Calculated properties

Q: What does PBEsol give for a sheet of BiSb3Te6?
A: The lattice constant a is 4.261 Å, the lattice constant b is 7.393 Å, the mean distance to the nearest neighbour is 3.009 Å, the height between the outermost atoms is 7.410 Å and the mean distance from Te to its 3 nearest neighbours is 3.045 Å.

Task: estimate the PBEsol result for MoSi2-type Ti2Zn.
Answer: lattice constant a 2.963 Å and lattice constant c 10.70 Å
When it is measured, a = 3.04, c = 10.7 Å (MoSi2 type).

Task: estimate the PBE result for Mg2GeSiO6 (R3, No. 146).
Answer: lattice constant a 4.902 Å and lattice constant c 13.79 Å

Q: What does PBEsol give for Co2PdNi3 (P3m1, No. 156) (under -3% of biaxial strain in the (0001) plane)?
A: The lattice constant a is 2.449 Å and the lattice constant c is 12.43 Å.

Q: What does r2SCAN+D3(BJ) give for PtTe2 (P-3m1, No. 164)?
A: The lattice constant a is 4.042 Å and the lattice constant c is 5.258 Å.
Experimentally, PtTe2 (P-3m1) has a = 4.018, c = 5.212 Å (CdI2 type).

Q: What does PBE give for substitutional Nb on the Zr site in Ba2ZrSnO6 (Fm-3m, No. 225) (1 in 4)?
A: The lattice constant a is 8.405 Å, the mean distance from the doped site to its 6 nearest neighbours is 2.063 Å and the change in volume per atom is -0.420 %.

Task: estimate the r2SCAN result for MgCr2O4 (I41/amd, No. 141).
Answer: lattice constant a 5.921 Å and lattice constant c 8.250 Å
In experiments on it, a = 5.892, c = 8.317 Å (diffraction).

Q: What does PBEsol give for substitutional I on the Cl site in H6AlO4Cl (C2/c, No. 15) (1 in 4)?
A: The lattice constant a is 8.893 Å, the lattice constant b is 13.06 Å, the lattice constant c is 5.156 Å, the mean distance from the doped site to its 6 nearest neighbours is 2.358 Å and the change in volume per atom is 4.670 %.

Q: What does LDA give for substitutional Fe on the Co site in HfMnCoNi (F-43m, No. 216) (25% Fe)?
A: The lattice constant a is 5.889 Å, the mean distance from the doped site to its 8 nearest neighbours is 2.548 Å and the change in volume per atom is -0.050 %.

Task: estimate the LDA result for BNbO4 (I41/amd).
Answer: lattice constant a 6.166 Å, lattice constant c 5.435 Å, density 5.390 g/cm³, mean distance to the nearest neighbour 1.550 Å and shortest distance between two atoms 1.456 Å
In experiments on it, a = 6.214, c = 5.476 Å (diffraction) and the density is 5.27 g/cm³ (zircon type, X-ray density).

Task: estimate the PBE+D3(BJ) result for substitutional Br on the S site (site 2 of 3) in ordered GaSe0.25S0.75 (P3m1, No. 156) (1 in 12).
Answer: lattice constant a 3.671 Å, mean distance from the doped site to its 3 nearest neighbours 2.695 Å and change in volume per atom 1.303 %

Q: What does PBE give for LaBiFe2O6 (R3, No. 146)?
A: The lattice constant a is 5.618 Å and the lattice constant c is 13.79 Å.